Computed values

Calculations on Ga2GeS in I-42d with r²SCAN yield a ρ_calc of 4.593 g/cc, an average nearest-neighbor distance of 2.420 Å, a lattice parameter a of 5.582 Å, a unit cell dimension c of 11.33 Å and an average distance from the Ga site to its 4 nearest neighbors of 2.429 Å. Calculations on L12 Pt₃In (+3.6% uniaxial strain along [001]) with r²SCAN yield a mean atomic volume of 16.3 Å^3/atom. Experimentally, unstrained Pt3In (Pm-3m) has a volume of 15.86 Å³/atom (diffraction). Calculations on BaSrNb2O6 in Fm-3m with LDA yield a K_0 of 201 GPa. With PBEsol, we obtain for Mg₂Zn₄TeSSe₄ in C2/m (on the lattice of Mg2Cd4TeSSe4) (remark: without LO-TO splitting) an ω_max(Γ) of 257 1/cm. Calculations on alpha-ZrSi in Pnma with TM yield a theoretical band gap of 0.00 eV. Experiment gives it a band gap of 0 eV (B27, metallic, no gap). With HSE06, we obtain for Li₅NBr₂ in Immm a min. optical phonon freq. at Γ (imag. as negative) of 79.01 1/cm. Calculations on MgScCo₂Ni₂ in Imm2 with HSE06 yield an E_form of -0.35 eV atom⁻¹. Calculations on MoPd₃ in Pmm2 with PBEsol yield a mean atomic volume of 14.6 Å^3/atom. Calculations on B20 PdAl with TM yield a density of electronic states g(E) within roughly 0.2 eV on either side of the Fermi level of 0.268 states/eV per atom. Calculations on AgHg₂BSe₂S₂ in Pmn2₁ with HSE06 yield a mean atomic volume of 22.4 Å^3/atom. With DD-r2SCANH, we obtain for Na₂TaBiO₆ in R3 (+1.6% biaxial strain in the (0001) plane, other dimensions held) a theoretical band gap of 2.92 eV. Calculations on SrLaNi₄ in F4̄3m with LDA yield a density of electronic states g(E) within roughly 0.2 eV on either side of the Fermi level of 0.696 states/eV per atom. With HSE06, we obtain for Ag₂BC₂ in I4/mmm a theoretical band gap of 0.00 eV. Calculations on 2H-WSe₂ (+4.5% shear strain between [11-20] and [0001]) with PET-OMAD-S+D3(BJ) (machine-learned potential) (remark: without LO-TO splitting) yield an ω_max(Γ) of 313 1/cm. In the lab, unstrained WSe2 (P63/mmc) shows a highest zone-centre phonon of 310 cm⁻¹ (resonant Raman scattering). Calculations on Y₂PdGe in Amm2 with MACE-MPA-0 (machine-learned potential) (remark: without LO-TO splitting) yield an ω_max(Γ) of 173 1/cm. With PBEsol, we obtain for AuGaSTe in I212121 a min. optical phonon freq. at Γ (imag. as negative) of -25.35 1/cm. Calculations on Cd2Zn2Se3Te in Cm with optPBE-vdW yield a conduction-band effective mass of 0.07 mₑ. With r²SCAN, we obtain for SnPbGe₁₀ in Cm a ρ_calc of 5.757 g/cc, an average nearest-neighbor distance of 2.493 Å, a lattice parameter a of 21.62 Å, a cell parameter along the b axis of 4.145 Å, a unit cell dimension c of 7.180 Å and a lattice angle β of the conventional cell of 109.4 deg. With PBEsol, we obtain for VAuGa in P6̄2m (remark: not the ground state) a mean atomic volume of 15.3 Å^3/atom. Calculations on Lu4S4TeSe in C2/m (on the lattice of Y4S4TeSe) with HSE06 yield a theoretical minimum direct band gap of 2.970 eV. Calculations on FeGa in P6/mmm with HISS yield a theoretical band gap of 0.00 eV. Calculations on hexagonal MgB₂ with LDA yield a density of electronic states g(E) within roughly 0.2 eV on either side of the Fermi level of 0.231 states/eV per atom and an average Fermi velocity of 8.414 10⁵ m/s. With HSE06, we obtain for Ag₅AlF₈ in C2/m a theoretical band gap of 2.41 eV. Calculations on PbNb₂GaSb₂ in P4̄m2 with HSE06 (remark: without LO-TO splitting) yield an ω_max(Γ) of 228 1/cm. Calculations on CdYAsSe in R3m with PET-OMat-S (machine-learned potential) yield a G_H of 7.15 GPa, a Hill Young's modulus E_H of 20.27 GPa, an elastic tensor component C11 of 50.54 GPa, an elastic tensor component C12 of 33.85 GPa, an elastic tensor component C13 of 35.26 GPa and an elastic tensor component C33 of 65.02 GPa. With PBEsol, we obtain for K₂LiNbO₄ in I4̄ a K_0 of 38 GPa. Calculations on K₂TaRuO₆ in Fm3̄m with TM (remark: not the ground state) yield a theoretical band gap of 0.00 eV. With revM11, we obtain for K₃AgO₂ in Ibam a theoretical band gap of 7.89 eV. With PET-OMat-S (machine-learned potential), we obtain for Sr₂Rh₃Zn in R3̄m a mean atomic volume of 19.7 Å^3/atom. With r²SCAN, we obtain for In₃PAs₂ in Imm2 a min. optical phonon freq. at Γ (imag. as negative) of 55.71 1/cm, a lattice thermal conductivity (κ_xx + κ_yy + κ_zz)/3 at 300 K of 35.03 W/(m K) and an average κ_L at 300 K (isotopically pure) of 35.11 W/(m K). Calculations on Zr₃Ir₂In₃ in P6̄2m with PBEsol (remark: without LO-TO splitting) yield an ω_max(Γ) of 193 1/cm. With PET-OMAD-S (machine-learned potential), we obtain for tetragonal perovskite PbTiO₃ (remark: doubtful: it relaxed to a cell whose proportions differ from the given one's by over 8%) a mean atomic volume of 12.6 Å^3/atom. In experiments on it, the volume is 12.67 Å³/atom (158 K, diffraction).